Formula; Symmetry; System; Method; Remark; Result; experimental value
K2Sr14Ge3Te9; P1; -; r2SCAN+rVV10; -; bulk elastic modulus 32 GPa; -
BaCuGa; Pnma; -; r²SCAN; -; total magnetic moment per atom 0.0 μB per atom; -
V4B3N; Cmcm; -; r²SCAN; -; formation energy from the elements -1.0 eV/atom; -
Hf3Ir2ZnSb4; I-42d; -; r²SCAN; -; bulk elastic modulus 132 GPa; -
Ta35WN18; P1; (110) face; r²SCAN; -; surface energy 3.0 J/m^2; -
Ni2MnIn; Fm-3m; -; r²SCAN; -; volume 14 Å³ per atom; volume = 14.01 Å³/atom (diffraction)
NbCoSi2; Pbam; -; r²SCAN; -; "shear modulus 130 GPa; modulus of elasticity in tension 324 GPa"; -
RbAg2VO4; I-42m; (101) face, against: CdTe; r2SCAN+rVV10; about 1.7 eV more on a face of like energy; "E_vac − E_VBM (semilocal DFT) 3.81 eV; semilocal EA 2.14 eV"; -